formula & space group & method & result & experiment \\
\hline
Cs2KMoBr4F2 & #139 & GGA-PBEsol & maximum phonon frequency at Γ (simulation cell) 489.6 cm^-1 & - \\
SiS2 & P21/c & SevenNet-l3i5+D3(BJ) (machine-learned potential) & atomic volume 22.3 A^3/atom & SiS2 (I-42d): volume 21.34 Å³/atom (diffraction) \\
PtNi2Ga & #123 & HSE06 hybrid DFT & minimum optical phonon frequency ω_min at the Γ point (imaginary modes negative) 107.7 cm^-1 & - \\
Hf2LiIn & #123 & r2SCAN meta-GGA & basal-plane ρλ 25.07 10⁻¹⁶ Ω m²; (ρλ)_c 21.25 10⁻¹⁶ Ω m² & - \\